Computed values

Crystal & Space group & Case & Functional & Remark & Result & experiment \\
\hline
hexagonal PuIr$_{3}$B$_{2}$ & P6/mmm & - & DFT (r2SCAN) & - & mean density of states in a window of roughly ±0.2 eV centred on E$_{F}$ 0.384 states/eV per atom; spin polarization near the Fermi level 64.36 %; arithmetic mean of the Voigt and Reuss shear moduli 147.1 GPa; aggregate Young's modulus Y (VRH) 371.5 GPa; elastic stiffness constant C$_{11}$ 439.1 GPa; elastic stiffness constant C$_{12}$ 161.8 GPa & - \\
rhombohedral Re$_{2}$CrMn$_{3}$ & R$\bar{3}$m & - & hybrid DFT (HSE06) & - & volume 12 Å³ per atom & - \\
monoclinic LiSeAsTe & Cm & - & DFT (LDA) & - & calculated energy band gap 0.0 eV & - \\
tetragonal TaAl$_{8}$ & I4/mmm & at the lattice parameters of CrAl$_{8}$ & DFT-PBEsol & - & mean density of states in a window of roughly ±0.2 eV centred on E$_{F}$ 0.535 states/eV per atom & - \\
A15 V$_{3}$Sn & - & under uniaxial strain of -2.4% in the [111] direction & r2SCAN+SOC & - & volume 15 Å³ per atom & unstrained V3Sn (Pm-3n): volume = 15.44 Å³/atom (diffraction) \\
monoclinic GeSbSe & C2/m & - & HSE06+D3(BJ) & - & calculated E$_{g}$ (direct) 1.167 eV & - \\
orthorhombic Co$_{2}$PtCu$_{4}$ & Imm2 & - & hybrid DFT (HSE06) & doubtful: it includes the strain energy of another functional's geometry & formation enthalpy 0.0 eV per atom & - \\
tetragonal K$_{2}$CaI$_{4}$ & I4/mmm & - & DFT (LDA) & - & volume 43 Å³ per atom & - \\
orthorhombic Au$_{4}$Hg$_{3}$ & Immm & - & hybrid DFT (HSE06) & doubtful: it relaxed to a cell whose proportions differ from the given one's by over 8% & mean density of states in a window of roughly ±0.2 eV centred on E$_{F}$ 0.249 states/eV per atom & - \\
orthorhombic Fe$_{2}$Mn$_{3}$Pt$_{2}$Ni & Pmm2 & -1.5% isotropic strain within the (001) plane & DFT-PBEsol & - & calculated energy band gap 0.0 eV & - \\
tetragonal Ca$_{7}$Bi$_{3}$O$_{2}$ & I4/mmm & - & HSEsol & - & volume 25 Å³ per atom & - \\
Rb2AgTlF6 & C2/m & +1% uniaxial strain along [100] & DFT-PBEsol & - & energy relative to the unstrained structure 0.107 meV/atom; axial stress under uniaxial loading (tensile positive) 0.274 GPa & - \\
BaZrN2 & P4/nmm & -1.5% uniaxial strain along [001] & hybrid DFT (HSE06) & - & length of lattice vector a 4.166 angstrom; unit-cell parameter c 8.278 angstrom; ρ 5.930 g cm⁻³; average nearest-neighbor distance ⟨d$_{NN}$⟩ 2.214 angstrom; shortest N nearest-neighbour distance 1.975 angstrom; longest N bond length in the first coordination shell 2.206 angstrom & unstrained BaZrN2 (P4/nmm): a = 4.161, c = 8.392 Å (powder, diffraction) \\
Ti5Ge2Si3 & P2/m & at 1.5 GPa & DFT (r2SCAN) & - & length of lattice vector a 6.733 angstrom; lattice constant b 2.772 angstrom; unit-cell parameter c 8.138 angstrom; ρ 5.291 g cm⁻³; average nearest-neighbor distance ⟨d$_{NN}$⟩ 2.700 angstrom; shortest Ge nearest-neighbour distance 2.724 angstrom & - \\
rhombohedral Ac$_{2}$SH$_{4}$ & R$\bar{3}$m & - & DFT-PBEsol & - & volume 16 Å³ per atom & - \\
trigonal In$_{5}$AlP$_{3}$Sb$_{3}$ & P3m1 & - & MACE-MPA-0 (machine-learned potential) & - & formation enthalpy -0.1 eV per atom & - \\